Computed values

| compound | symmetry | case | experiment | theory | result |
|---|---|---|---|---|---|
| MoS2: monolayer MoS2 with 2 C and 1 O added, and 2 S removed, structure 44f22a | - | - | - | r²SCAN | energy from the start -0.72 eV |
| Hf₅Cd₂Sn₃B₆ | R3m | - | - | r²SCAN | formation energy -0.67 eV per atom |
| Th₇Ni₃ | P6₃mc | - | volume = 26.23 Å³/atom (diffraction) | GGA-PBE | volume 26.1 Å³ per atom |
| ScGa₅(BO₃)₆ | P-3 | (10-14) face, another cut | - | r²SCAN | surface energy 0.92 J/m² |